Computed values

Tl2Fe(SO4)2·6H2O (space group #14) by r2SCAN+U → shear modulus μ 9 GPa, modulus of elasticity in tension 24 GPa
monoclinic C2Th by r2SCAN → V/N 15.7 Å3/atom [measured: volume 14.69 Å³/atom (diffraction)]
murdochite-type Ni6MnO8 (space group Fm-3m) by spin-polarised G0W0 from HSE06 (with PBEsol+U's spin-orbit coupling added) → energy separation between spin-up and spin-down conduction band minima from one-shot GW on HSE06 with spin-orbit interaction 0.69 eV, G0W0(HSE06) quasiparticle gap including SOC 3.95 eV, separation between the CBM and the lowest empty d state in spin-orbit-corrected one-shot GW starting from HSE06 0.00 eV
spinel Ga2O4Zn (space group #227) by r2SCAN → magnetic moment 0.00 μ_B/atom
MgMo2O4 (space group Fd-3m), u: 4.2, double counting: following, bands: r2scan, kelvin: 600 by r2SCAN+DMFT at 600 K with U = 4.2 eV, paramagnetic → largest long-lived local moment along one axis in paramagnetic DMFT 2.55 μ_B, largest instantaneous local magnetic moment along one axis from DMFT 2.76 μ_B
wolframite-type MoO4Zn by r2SCAN+U → magnetic moment 0.00 μ_B/atom
BSi2Ti6 (space group #189) by r2SCAN → magnetic moment 0.00 μ_B/atom
ordered K1.5Li1.5P (space group #156) by r2SCAN → density 1.59 g cm⁻³, E_hull (compound itself excluded from the hull) 95 meV/atom, cohesive energy Ec 2.25 eV per atom
BeCdN4Si2 (space group #82) by AFQMC on the volume (with the RPA's size correction) → bulk modulus K calculated with AFQMC 208 GPa, V0 (AFQMC) 10.12 Å3/atom, AFQMC volume correction 0.2 %
Al3Fe4Si (space group #123) by PBEsol → density 6.20 g cm⁻³, E_hull (compound itself excluded from the hull) 7 meV/atom, electronic DOS g(EF) 0.91 per eV per atom
Mo2O7Y2 (space group #88) by r2SCAN+U → compression modulus 195 GPa
Ba4AsBr5 (space group Immm) by r2SCAN → magnetic moment 0.00 μ_B/atom